Simulation summary

## tetragonal SiS<sub>2</sub>
DD-r2SCANH results
calculated widest band gap in the vicinity of the Fermi level: 4.857 eV
calculated E<sub>LUMO</sub> − E<sub>HOMO</sub>: 4.857 eV

## HfSn<sub>3</sub>S<sub>5</sub>Se<sub>3</sub> (Pm), neutral Se<sub>S</sub> center (site 5 of 5), 36-atom cell
r2SCAN+D3(BJ) results
calculated widest band gap in the vicinity of the Fermi level: 0.627 eV
calculated E<sub>LUMO</sub> − E<sub>HOMO</sub>: 0.627 eV

## Ge<sub>11</sub>Si<sub>5</sub> (Cm), Sb<sub>Ge</sub> center (site 2 of 11), 4.55% Sb
HSE06 results
calculated widest band gap in the vicinity of the Fermi level: 0.887 eV
calculated E<sub>LUMO</sub> − E<sub>HOMO</sub>: 0.000 eV

## CdSiN<sub>2</sub> (I-42d)
PBEsol0 results
calculated widest band gap in the vicinity of the Fermi level: 3.725 eV
calculated E<sub>LUMO</sub> − E<sub>HOMO</sub>: 3.725 eV

## Sr<sub>3</sub>SSe<sub>2</sub> (Immm), neutral Se<sub>S</sub> center, 30-atom cell
TASK results
calculated widest band gap in the vicinity of the Fermi level: 3.744 eV
calculated E<sub>LUMO</sub> − E<sub>HOMO</sub>: 3.744 eV

## RbKPdBr<sub>4</sub> (Pmmm)
PBE0 results
calculated widest band gap in the vicinity of the Fermi level: 3.466 eV
calculated E<sub>LUMO</sub> − E<sub>HOMO</sub>: 3.466 eV

## Pb6SSe3Te2 (P4mm), neutral Se-on-Te antisite (site 1 of 2), 24-atom cell
DD-RSH-CAM+SOC results
remark: doubtful: the k-points may have missed a band edge, or a crossing of bands
calculated widest band gap in the vicinity of the Fermi level: 0.396 eV
calculated E<sub>LUMO</sub> − E<sub>HOMO</sub>: 0.396 eV

## Te<sub>4</sub>O<sub>9</sub> (R-3), Sn<sub>Te</sub> center (4-fold site), 1 in 8
HSE06 results
calculated widest band gap in the vicinity of the Fermi level: 3.613 eV
calculated E<sub>LUMO</sub> − E<sub>HOMO</sub>: 3.613 eV

## BaTiAs2O8 (C2/m)
HSE06 results
calculated widest band gap in the vicinity of the Fermi level: 4.353 eV
calculated E<sub>LUMO</sub> − E<sub>HOMO</sub>: 4.353 eV

## Pb<sub>6</sub>S<sub>5</sub>Te (P-3m1), neutral V<sub>Pb</sub> center (site 2 of 3), 36-atom cell
AM05 results
remark: doubtful: the moment doesn't fit the electron count, so bands are partly filled on this k-mesh
calculated widest band gap in the vicinity of the Fermi level: 0.628 eV
calculated E<sub>LUMO</sub> − E<sub>HOMO</sub>: 0.000 eV

## MgAl<sub>2</sub>Se<sub>4</sub> (I-4)
r²SCAN results
calculated widest band gap in the vicinity of the Fermi level: 3.389 eV
calculated E<sub>LUMO</sub> − E<sub>HOMO</sub>: 3.389 eV

## Cd<sub>5</sub>ZnSe<sub>6</sub> (P1), neutral V<sub>Se</sub> center (site 4 of 6), 24-atom cell
PBEsol results
calculated widest band gap in the vicinity of the Fermi level: 1.115 eV
calculated E<sub>LUMO</sub> − E<sub>HOMO</sub>: 1.115 eV

## La2YScO6 (Pm)
HSE06 results
calculated widest band gap in the vicinity of the Fermi level: 5.295 eV
calculated E<sub>LUMO</sub> − E<sub>HOMO</sub>: 5.295 eV

## In<sub>4</sub>Se<sub>3</sub>S (Imm2)
HSE06+D3(BJ) results
calculated widest band gap in the vicinity of the Fermi level: 1.241 eV
calculated E<sub>LUMO</sub> − E<sub>HOMO</sub>: 1.241 eV

## MnSb<sub>2</sub>S<sub>4</sub> (P-1)
HSE06 results
remark: not the ground state
calculated widest band gap in the vicinity of the Fermi level: 1.712 eV
calculated E<sub>LUMO</sub> − E<sub>HOMO</sub>: 1.712 eV
highest spin moment of any atom: 4.484 Bohr magnetons
experiment: MnSb2S4 (phase not stated): band gap 1.0 eV (600 to 750 K, thermal gap, electrical conductivity)

## YVO4 (I41/amd), Ca substituting for V, 1 in 6
PBEsol results
remark: doubtful: the cell isn't fully relaxed
calculated widest band gap in the vicinity of the Fermi level: 1.677 eV
calculated E<sub>LUMO</sub> − E<sub>HOMO</sub>: 0.521 eV
experiment: YVO4 (I41/amd): optical gap 3.78 eV (at an unstated temperature, by optical absorption, on a single crystal)